Within r2SCAN meta-GGA, the point defect V_Cu^0 in Cu2SiTeSe2 [Imm2] (Cu-rich limit) is found to have a formation energy of -0.1 eV.
Within r2SCAN meta-GGA, Ir5VSc2B2 [P4/mbm] is found to have a density of 13.87 g/cc, a decomposition energy (negative if stable) of 19 meV/atom, a cohesive energy (E_coh) of 6.93 eV per atom and a DOS(E_F) of 0.24 per eV per atom.
TiPt3Cu2 [Cmmm] was studied in r2SCAN meta-GGA, where its Fermi velocity (RMS average) equals 5.27 10⁵ m/s, its a-axis plasma frequency equals 4.76 eV, its plasma frequency along the b axis equals 4.02 eV and its Drude plasma frequency for E ∥ c equals 4.74 eV.
Cd3Se2S [Cc] was studied in DD-r²SCANH with spin-orbit coupling, where its smallest vertical gap relative to the band gap E_g, both from DD-r2SCANH equals 0.00 eV.
Within rev-vdW-DF2, ScSeBr [Pmmn] is found to have a V/N of 27 Å^3/atom.
Measurements on Al2SiO5 (P-1) find a volume of 9.17 Å³/atom (diffraction). Al2SiO5 [Cmcm] was studied in r2SCAN meta-GGA, where its V/N equals 9 Å^3/atom.
Within r²SCAN+rVV10, RbNa2Bi [Pmmn] is found to have a bulk modulus B of 10 GPa.
In experiments on CoTi (Pm-3m), the formation enthalpy is -82.6 kJ/mol (298 K, direct synthesis calorimetry). CsCl-type CoTi was studied in r²SCAN+rVV10, where its formation energy from the elements equals -0.4 eV per atom.